| Crystal | Symmetry | measured | Method | Cell volume per atom [Å³/atom] |
|---|---|---|---|---|
| wolframite-type manganese molybdate | P2/c, No. 13 | MnMoO4 (C2/m): volume = 14.23 Å³/atom (diffraction) | r2SCAN+rVV10 | 11.0 |
| CeZn6Al3 | Cmmm | - | r2SCAN meta-GGA | 17.2 |
| sodium bismuthide (Na3Bi) | Fm-3m, No. 225 | - | r2SCAN meta-GGA | 27.5 |
| WO2Cl2 | Fmm2 | - | r2SCAN meta-GGA | 21.6 |
| Be10Al2C5N2 | R3m, No. 160 | - | r2SCAN meta-GGA | 7.5 |
| CsFeGeO4 | P63 | - | r2SCAN meta-GGA | 18.1 |
| Th3NiSi | Pmc2_1, No. 26 | - | r2SCAN meta-GGA | 24.7 |
| cubic perovskite KNiF3 | Pm-3m | - | DFT (PBE) | 13.4 |
| LiOH·H2O | C2/m, No. 12 | volume = 7.59 Å³/atom (diffraction) | r2SCAN+rVV10 | 7.3 |
| TaOs | Pm-3m | - | r2SCAN meta-GGA | 15.9 |
| K2Na2O(O2) | Immm, No. 71 | - | r2SCAN+rVV10 | 17.4 |
| Zr2Ru6B | Fm-3m, No. 225 | - | r2SCAN meta-GGA | 14.3 |
| eringaite (calcium scandium silicate) | - | volume = 11.40 Å³/atom (diffraction) | r2SCAN meta-GGA | 11.5 |
| Mn2SiN3 | Cc, No. 9 | - | r2SCAN meta-GGA | 10.8 |
| BaSiH3 | C2/m, No. 12 | - | HSE06 hybrid DFT | 17.1 |
| CoAlB | Cmcm, No. 63 | - | r2SCAN meta-GGA | 10.1 |